{"compound": "hexagonal MoO₃", "space_group": "P6₃", "method": "r2SCAN meta-GGA", "gap slope with pressure [meV/GPa]": 10.2, "calculated gap slope with log volume [eV]": -0.80, "calculated least direct gap slope with log volume [eV]": 0.15, "hydrostatic bulk modulus [GPa]": 78.0}
{"compound": "BaAgAuF6", "space_group": "C2", "method": "r2SCAN meta-GGA", "gap slope with pressure [meV/GPa]": -65.3, "calculated gap slope with log volume [eV]": 2.27, "calculated least direct gap slope with log volume [eV]": 1.87, "hydrostatic bulk modulus [GPa]": 34.8}
{"compound": "C12H8F2N2", "space_group": "P21/c", "method": "r2SCAN+rVV10", "gap slope with pressure [meV/GPa]": -195, "calculated gap slope with log volume [eV]": 2.46, "calculated least direct gap slope with log volume [eV]": 0.68, "hydrostatic bulk modulus [GPa]": 12.6}
{"compound": "monoclinic Cu₂LuO₄", "space_group": "C2/c", "method": "r2SCAN meta-GGA", "gap slope with pressure [meV/GPa]": -4.5, "calculated gap slope with log volume [eV]": 0.80, "calculated least direct gap slope with log volume [eV]": 0.68, "log moment slope with log volume": 0.19, "hydrostatic bulk modulus [GPa]": 179}
{"compound": "orthorhombic Lu₂O₅Ti", "space_group": "Cmcm", "method": "r2SCAN meta-GGA", "gap slope with pressure [meV/GPa]": 4.2, "calculated gap slope with log volume [eV]": -0.66, "calculated least direct gap slope with log volume [eV]": -1.52, "hydrostatic bulk modulus [GPa]": 160}
{"compound": "LaAsOSe2", "space_group": "P4/nmm", "method": "r2SCAN+rVV10", "gap slope with pressure [meV/GPa]": -18.9, "calculated gap slope with log volume [eV]": 1.09, "calculated least direct gap slope with log volume [eV]": 0.90, "hydrostatic bulk modulus [GPa]": 57.9}
{"compound": "orthorhombic Cu₂InSe₄V", "space_group": "Ama2", "method": "r2SCAN meta-GGA", "gap slope with pressure [meV/GPa]": -47.6, "calculated gap slope with log volume [eV]": 0.85, "calculated least direct gap slope with log volume [eV]": 1.47, "hydrostatic bulk modulus [GPa]": 17.9}
{"compound": "triclinic C₁₈H₁₀CuN₄O₄", "space_group": "P-1", "method": "r2SCAN+rVV10", "gap slope with pressure [meV/GPa]": 2.8, "calculated gap slope with log volume [eV]": -0.05, "hydrostatic bulk modulus [GPa]": 18.6}
{"compound": "gamma-H₂Mg", "space_group": "Pbcn", "method": "r2SCAN meta-GGA", "gap slope with pressure [meV/GPa]": 22.4, "calculated gap slope with log volume [eV]": -1.14, "calculated least direct gap slope with log volume [eV]": -0.16, "hydrostatic bulk modulus [GPa]": 51.0, "expt.": "bulk modulus = 44 GPa (295 K)"}
{"compound": "cubic Hf₃Pd₃Sb₄", "space_group": "I-43d", "method": "r2SCAN meta-GGA", "gap slope with pressure [meV/GPa]": -0.2, "calculated gap slope with log volume [eV]": 0.03, "calculated least direct gap slope with log volume [eV]": -0.99, "hydrostatic bulk modulus [GPa]": 129}
{"compound": "Pr4O4Se3", "space_group": "Amm2", "method": "r2SCAN meta-GGA", "remark": "4f levels left out", "gap slope with pressure [meV/GPa]": 14.2, "calculated gap slope with log volume [eV]": -1.20, "calculated least direct gap slope with log volume [eV]": -1.20, "hydrostatic bulk modulus [GPa]": 84.6}
{"compound": "BiMnO4", "space_group": "P2/c", "method": "r2SCAN+U", "gap slope with pressure [meV/GPa]": -15.7, "calculated gap slope with log volume [eV]": 1.76, "calculated least direct gap slope with log volume [eV]": 1.41, "log moment slope with log volume": 0.29, "hydrostatic bulk modulus [GPa]": 112}